Calculated properties

Ta2Ag (space group P-3m1) by PET-OMat-S (machine-learned potential) => volume 18.2 Å³/atom
Sc2AlN3 (space group I4/mmm) by optB88-vdW (remark: doubtful: it includes the strain energy of another functional's geometry) => formation energy -1.90 eV/atom
rock-salt SrTe (space group Fm-3m), at 1 GPa by GW (G0W0@PBE) => computed smallest direct gap 3.485 eV; vs lab value: SrTe (Fm-3m) at ambient pressure: smallest direct gap 3.6 eV (optical spectroscopy)
wurtzite ZnS by GLLB-SC => mean electron effective mass 0.21 m_e; vs lab value: electron mass 0.28 m_e (experimental value quoted from Madelung's 1992 compilation)
CsHgF3 (space group Pm-3m), on the lattice of CsCdF3 by optB88-vdW => computed band gap 0.68 eV
galena (PbS), +1% biaxial strain in the (001) plane by PET-OMAD-S (machine-learned potential) => energy relative to the unstrained cell 2.245 meV/atom, mean in-plane stress, positive in tension 1.370 GPa
BeZnS2 (space group P-4m2), -1.2% uniaxial strain along [100] by DFT (LDA) => computed smallest direct gap 2.905 eV
wurtzite GaN (space group P63mc), -3% biaxial strain in the (0001) plane, other dimensions held by WC => computed band gap 2.12 eV; vs lab value: unstrained GaN (P63mc): band gap 3.3 eV (0 K, direct)